{"formula": "ReNCl4", "sg": "I4, tetragonal", "case": "at 4 GPa", "xc": "r2SCAN+rVV10", "a-axis length [Å]": 7.732, "c-axis lattice parameter [Å]": 3.925, "theoretical density [g/cm3]": 4.841, "average distance from each atom to its closest neighbor [Å]": 2.075, "minimum distance from Re to its nearest neighbors [Å]": 1.670, "distance from Re to its farthest first-shell neighbor [Å]": 1.670, "observed": "ReNCl4 (I4) at ambient pressure: a = 8.267, c = 4.051 Å (crystal structure determination)"}